{"formula": "Na2GeO3", "sg": "Cmc21", "xc": "DFT-r2SCAN", "volume [Å3/atom]": 13.7, "observed": "volume 13.83 Å³/atom (diffraction)"}
{"formula": "Pt₅Al₂Ge", "sg": "Pbam", "xc": "DFT-r2SCAN", "volume [Å3/atom]": 14.8}
{"formula": "mawsonite Cu₆Fe₂SnS₈", "xc": "DFT-r2SCAN", "volume [Å3/atom]": 17.9, "observed": "volume 18.22 Å³/atom (diffraction)"}
{"formula": "Hg4Ir4O13", "sg": "F-43m", "xc": "DFT-r2SCAN", "volume [Å3/atom]": 12.5}
{"formula": "Ti₂WPb", "sg": "P4/nmm", "xc": "DFT-PBEsol", "volume [Å3/atom]": 19.2}
{"formula": "Cd₂InGaGe₂N₆", "sg": "I4̄2d", "xc": "DFT-r2SCAN", "volume [Å3/atom]": 13.1}
{"formula": "Mg12Hf11CrB47C", "sg": "Cm", "xc": "DFT-PBEsol", "volume [Å3/atom]": 9.6}
{"formula": "Mg₆TiO₈", "sg": "Cmcm", "xc": "DFT-HSE06", "volume [Å3/atom]": 9.9}
{"formula": "GeOsSe", "sg": "Pca2₁", "xc": "r2SCAN+rVV10", "volume [Å3/atom]": 17.4}
{"formula": "AgV₂O₆", "sg": "P1̄", "xc": "r2SCANh", "volume [Å3/atom]": 11.6}
{"formula": "Ca₃SnO", "sg": "R3̄m", "xc": "DFT-HSE06", "volume [Å3/atom]": 23.0, "observed": "Ca3SnO (Pm-3m): volume 22.59 Å³/atom (diffraction)"}
{"formula": "příbramite (CuSbSe₂)", "xc": "r2SCAN+D4", "volume [Å3/atom]": 23.5}
{"formula": "Sn₃O₄F₄", "sg": "Pbcn", "xc": "r2SCAN+rVV10", "volume [Å3/atom]": 12.4}
{"formula": "ZrNbTe₄", "sg": "P2/m", "xc": "r2SCAN+D4", "volume [Å3/atom]": 29.1}
{"formula": "Ti₈Al₂SbN₄", "sg": "Pmm2", "xc": "DFT-r2SCAN", "volume [Å3/atom]": 14.0}
{"formula": "Sb₂As₂OSe₂S₃", "sg": "P2₁", "xc": "r2SCAN+D4", "volume [Å3/atom]": 24.7}
{"formula": "Cu3SbS3", "sg": "P212121", "xc": "DFT-r2SCAN", "volume [Å3/atom]": 19.1, "observed": "Cu3SbS3 (I-43m): volume 19.51 Å³/atom (diffraction)"}
{"formula": "LiCa₂IBr₂ClF", "sg": "P1̄", "xc": "r2SCAN+rVV10", "volume [Å3/atom]": 30.5}
{"formula": "FeB", "sg": "Cmcm", "xc": "DFT-r2SCAN", "volume [Å3/atom]": 8.1, "observed": "FeB (Pnma): volume 8.23 Å³/atom (300 K, diffraction)"}
{"formula": "D022 TaNi₃", "sg": "I4/mmm", "xc": "DFT-r2SCAN", "volume [Å3/atom]": 12.0, "observed": "volume 12.26 Å³/atom (diffraction)"}
{"formula": "Cr₈TiSn₇As₈O₄₈", "sg": "C2", "xc": "r2SCAN+U", "volume [Å3/atom]": 10.3}
{"formula": "Cu₁₃O₇", "sg": "P2/c", "xc": "r2SCAN+U+rVV10", "volume [Å3/atom]": 12.6}
{"formula": "Zn2GaO2N", "sg": "Cmc21", "xc": "DFT-r2SCAN", "volume [Å3/atom]": 11.7}
{"formula": "Hf₄Te₉", "sg": "R3̄m", "xc": "r2SCAN+rVV10", "volume [Å3/atom]": 30.9}